DFT results

Q: What does HSE06 give for Hg2P2O7·2H2O (P-1)?
A: The calculated band gap is 3.7 eV.

Task: estimate the GW (G₀W₀@r2SCAN) result for cadmium pyroantimonate (C2/m).
Answer: calculated band gap 3.3 eV

In the lab, Ge2SeS (alloy, Pnma) shows a band gap of 1.38 eV (polarised absorption and photoreflectance).
Task: estimate the HSE06 result for Ge2SeS (P2_1/m).
Answer: calculated band gap 1.5 eV

Task: estimate the HSE06 result for CsK(OH)2 (P2_1).
Answer: calculated band gap 5.5 eV

Q: What does HSE06 give for SrCaCl2F2 (P4/nmm)?
A: The calculated band gap is 6.9 eV.

Task: estimate the r2SCAN result for Ba3MgTa2O9 (P-3m1).
Answer: calculated band gap 3.9 eV

Q: What does HSE06 give for Ge3As2Te6 (R-3m)?
A: The calculated band gap is 0.4 eV.

Q: What does HSE06 give for Na8Al6Si6O25 (R3)?
A: The calculated band gap is 3.2 eV.

Q: What does DD-r2SCANH with spin-orbit coupling give for Sr2PdO3 (Immm)?
A: The calculated band gap is 2.5 eV.

Q: What does r2SCAN give for AgAsO3 (C2/m)?
A: The calculated band gap is 0.9 eV.

Task: estimate the HSE06 result for Ba3As14 (P21/c).
Answer: calculated band gap 1.9 eV